1. Sc3CrC4 (Immm): DFT (r2SCAN) atomic volume 11.5 A^3/atom
2. Nb3W2Ge3 (C2/m): DFT (r2SCAN) atomic volume 16.0 A^3/atom
3. BeSiN2 (P-4m2): DFT (r2SCAN) atomic volume 8.3 A^3/atom [experiment: BeSiN2 (Pna21): volume = 8.36 Å³/atom (diffraction)]
4. Li2BaAg2S3 (P-4m2): hybrid DFT (HSE06) atomic volume 20.3 A^3/atom
5. Cs2AgScF6 (Fm-3m): DFT (r2SCAN) atomic volume 18.1 A^3/atom
6. LiBaFeSe3 (C2/m): r2SCAN+rVV10 atomic volume 25.1 A^3/atom
7. KSmSn (P4/nmm): DFT (r2SCAN) atomic volume 41.7 A^3/atom
8. LiNiFeO3 (P3m1): DFT (r2SCAN) atomic volume 9.2 A^3/atom
9. BaSnS2 (P21/c): r2SCAN+rVV10 atomic volume 28.0 A^3/atom [experiment: volume = 28.57 Å³/atom (diffraction)]
10. Sc4SiTe2 (I4/mcm): DFT-PBE atomic volume 23.0 A^3/atom
11. MnFeO2(OH)2 (Fdd2): DFT (r2SCAN) atomic volume 8.3 A^3/atom
12. V2O5 (C2/m): r2SCAN+rVV10 atomic volume 12.5 A^3/atom [experiment: V2O5 (Pmmn): volume = 12.91 Å³/atom (diffraction)]
13. Ta2MoOs (Fm-3m): DFT-PBEsol atomic volume 15.9 A^3/atom
14. SmAsTe (Pnma): r2SCAN+rVV10 atomic volume 26.1 A^3/atom [experiment: volume = 25.89 Å³/atom (293 K, diffraction)]
15. LiFeSi2O6 (C2/c): DFT-PBE atomic volume 11.0 A^3/atom [experiment: volume = 10.42 Å³/atom (298 K, diffraction)]
16. α-OsP4: r2SCAN+rVV10 atomic volume 15.4 A^3/atom
17. BaCaSn (Pnma): r2SCAN+rVV10 atomic volume 37.5 A^3/atom
18. LiMnF4 (P2_1/c): r2SCAN+rVV10 atomic volume 10.7 A^3/atom
19. Fr2CsTe2 (R-3m): r2SCAN+rVV10 atomic volume 51.7 A^3/atom
20. RbBiMgMnO6 (P312): r2SCAN+rVV10 atomic volume 16.1 A^3/atom
21. Os2ZrSi (Fm-3m): DFT-PBE atomic volume 15.3 A^3/atom
22. MgAs2O6 (P4_2/mnm): DFT-PBE atomic volume 9.8 A^3/atom
23. LiAl(SO4)2 (C2/m): DFT (r2SCAN) atomic volume 10.8 A^3/atom
24. CaGdZn2Ge2 (P-3m1): DFT (r2SCAN) atomic volume 21.2 A^3/atom